First-principles data

GGA-PBEsol gives hexagonal lanthanum fluoroselenide (LaSeF) in P6₃/mmc (biaxially strained by -1% in the (0001) plane) a volume of 20.2 Å³/atom.
PET-OMat-S (machine-learned potential) gives monoclinic ordered Cd₀.₆Zn₀.₄Se₀.₆Te₀.₄ in Cm (-0.75% strain applied along the [100] axis) a volume of 29.6 Å³/atom.
HSE06 predicts that tetragonal BaMn₂Si₂ (barium manganese silicide) in I4/mmm (remark: doubtful: it relaxed to a cell whose proportions differ from the given one's by over 8%) has a volume of 21.6 Å³/atom.
GGA-PBEsol gives orthorhombic BaLa₂O₄ (barium lanthanum oxide) in Cmcm a volume of 17.9 Å³/atom.
vdW-DF2 predicts that cubic V-Mo compound VMo₃ in Fm3̄m (at 5 gigapascals) has a volume of 15.7 Å³/atom.
GGA-PBEsol gives Mg2Hg4SSe5 in P3m1 a volume of 27.4 Å³/atom.
GGA-PBEsol gives orthorhombic Sc₃FeO₆ (scandium iron oxide) in Cmc2₁ (ISPIN = 1) a volume of 10.7 Å³/atom.
r²SCAN predicts that rhombohedral Ag₃F₃O₃Se in R3 has a volume of 14.3 Å³/atom.
GGA-PBEsol gives tetragonal Sc-Pd-Ni compound ScPd₂Ni in P4/mmm (magnetic moments reversed on every other (100) plane) a volume of 14.4 Å³/atom.
GGA-PBEsol gives orthorhombic CuPPtTe₂ in Cmc2₁ a volume of 21.1 Å³/atom.
PET-OMat-S (machine-learned potential) gives Ba2ZnGa in Imm2 a volume of 32.6 Å³/atom.
SevenNet-0 (machine-learned potential) gives tetragonal UAuSb₂ (uranium gold antimonide) in P4/nmm a volume of 23.9 Å³/atom.
GGA-PBEsol predicts that orthorhombic AsCuN₂ in Fdd2 (I4̄2d atomic arrangement) has a volume of 11.1 Å³/atom.
GGA-PBEsol predicts that trigonal Ir-Rh-Ni compound Ir₇RhNi₂ in P3m1 (-1.5% strain applied along the [0001] axis) has a volume of 13.3 Å³/atom.
GGA-PBEsol predicts that orthorhombic SrPbHf₂O₆ (strontium lead hafnium oxide) in Pmma (Pmma ordered phase, 67% dissimilar pairs) has a volume of 13.6 Å³/atom.
optB88-vdW gives Si in I4/mmm a volume of 15.6 Å³/atom. In the lab, Si (Fd-3m) shows a volume of 20.02 Å³/atom (298 K, diffraction).
PET-OMat-S (machine-learned potential) predicts that Cr3Se4 in P-1 (-1.5% biaxial strain in the (001) plane) (remark: doubtful) has a volume of 19.7 Å³/atom.
PET-MAD-S 1.6 (machine-learned potential) gives orthorhombic GePdSiY in Cmcm (biaxially strained by +1.5% in the (010) plane) a volume of 18.7 Å³/atom.
HSE06 gives tetragonal Sc-Fe-Zn compound Sc₄FeZn₃ in P4/mmm a volume of 17.9 Å³/atom.
GGA-PBEsol gives rhombohedral Ga₇N₅P₂ in R3m a volume of 13.6 Å³/atom.
r²SCAN gives tetragonal Sc-Au-Cu compound Sc₄Au₃Cu in P4/mmm a volume of 18.8 Å³/atom.
HSE06+D3 predicts that C5H5Cl3Ti in P21/m (at 1.5 GPa) has a volume of 13.1 Å³/atom. In the lab, C5H5Cl3Ti (P21/m) at ambient pressure shows a volume of 14.71 Å³/atom (296 K, diffraction).
r2SCAN+D3(BJ) predicts that hexagonal CsZnP (cesium zinc phosphide) in P6̄m2 (-2.4% strain applied along the [11̄00] axis) has a volume of 27.3 Å³/atom.
GGA-PBEsol gives Tl5CuO2Te in P4/mmm a volume of 27.2 Å³/atom.